First-principles data

crystal & symmetry & case & theory & remark & result & experiment \\
\hline
PbMgSSe & No. 160 & - & PET-OMat-S (machine-learned potential) & - & wavenumber of the lowest-lying optical phonon at the Brillouin zone centre (negative if imaginary) 67.34 1/cm & - \\
lead(II) oxide & No. 31 & sheet, 1-layer-thick film & HSE06@PBE & - & E_vac − E_CBM 2.27 eV & - \\
SiSn(010) surface & No. 44 & slab thickness 4.2 Å, H-passivated & LDA & - & valence band maximum below the vacuum level 4.50 eV & - \\
Li2TaNbO6 & Amm2 & - & PBE & - & calculated largest gap near EF 3.379 eV; calculated HOMO-LUMO gap 3.379 eV & - \\
Pb6S5Se & P2/m & (110) surface, 11.1 Å film & PBEsol & doubtful: it includes the strain energy of another functional's geometry & surface formation energy 0.47 J/m² & - \\
In2ICl & - & sheet & PBE & - & calculated band gap Eg 1.99 eV & - \\
CoAgCu & P21/m & (010) surface, 4.0 Å film & PBE & - & mean nearest-neighbor separation 2.457 Å; film thickness (nucleus to nucleus) 2.955 Å; minimum nearest-neighbour distance 2.156 Å & - \\
CuPt-ordered Ga2AsSb & - & neutral Ga self-interstitial (Ga_i), 28 atoms per supercell & PBE & doubtful & D(E) averaged from about 0.4 eV below to about 0.4 eV above EF 0.121 states/eV per atom & - \\
trigonal Te & P3221 & (10-11) surface, 14.8 Å film & PBEsol & - & vacuum work function 4.61 eV & Te (A8, P3121): work function 4.73 eV (thermionic) \\
orthorhombic cadmium diphosphide & - & neutral P self-interstitial (P_i), 24 atoms per supercell & PBE & doubtful & calculated largest gap near EF 0.316 eV & undoped CdP2 (P43212): band gap 2.02 eV (single crystal, 293 K) \\
Pt2S2SeTe & No. 156 & sheet, 2L & PBE & doubtful & vacuum work function 5.68 eV & - \\
Ag2MgSiS4 & No. 82 & neutral Si self-interstitial (Si_i), 32-atom cell, μi = μi(pure element) & PET-OMat-S (machine-learned potential) & - & ΔEf 2.54 eV & - \\
sodium zinc cadmium sulfide (Na4ZnCdS4) & No. 23 & (001)-oriented surface, slab thickness = 5.4 Å & HSE06@PBE & - & valence band maximum below the vacuum level 5.58 eV & - \\
Hf2RuNi intermetallic & No. 123 & (110)-oriented surface, slab thickness = 8.9 Å & PBEsol & - & mean nearest-neighbor separation 2.599 Å; film thickness (nucleus to nucleus) 6.883 Å; minimum nearest-neighbour distance 2.550 Å & - \\
SnSiO4(010) surface & No. 65 & slab thickness = 6.4 Å & PBEsol & - & E_vac − E_CBM 5.94 eV & - \\
Ru2PtNi2Al5 intermetallic & No. 123 & - & r²SCAN & - & volume per atom 12.9 A^3/atom & - \\
aluminum gallium arsenide (AlGa2As3) & No. 156 & (11-20)-oriented surface, slab thickness = 4.0 Å & HSE06@PBE & - & calculated lowest direct band-gap energy E_dir 2.536 eV & - \\
keatite (SiO2) & P43212 & (001) surface, 4.6 Å film & PBEsol & - & surface formation energy 1.46 J/m² & SiO2 (amorphous): mean surface energy 0.26 J/m² (296 K, total surface energy (enthalpy), heat of solution) \\
C14 YMg2 & - & - & PBEsol & - & cell length a 6.002 Å; unit-cell parameter c 9.744 Å & a = 6.037 Å (MgZn2 type) \\
B4 magnesium selenide(10-10) surface & - & slab thickness = 11.0 Å & HSE06@PBE & - & E_vac − E_CBM 3.29 eV & - \\
marcasite-type ruthenium diarsenide(100) surface & No. 58 & slab thickness = 5.4 Å & PBEsol & - & mean nearest-neighbor separation 2.355 Å; film thickness (nucleus to nucleus) 4.516 Å; minimum nearest-neighbour distance 2.342 Å & - \\
PbSnSeTe & R3m & (11-20) surface, 8.9 Å film & LDA & doubtful: it includes the strain energy of another functional's geometry & surface formation energy 0.45 J/m² & - \\
zinc metastannate(001) surface & No. 12 & slab thickness = 6.0 Å & SevenNet-0 (machine-learned potential) & - & surface formation energy 0.58 J/m² & - \\
CoNiSi4 & C2/m & (100) surface, 12.4 Å film & LDA & doubtful: it includes the strain energy of another functional's geometry & surface formation energy 1.63 J/m² & - \\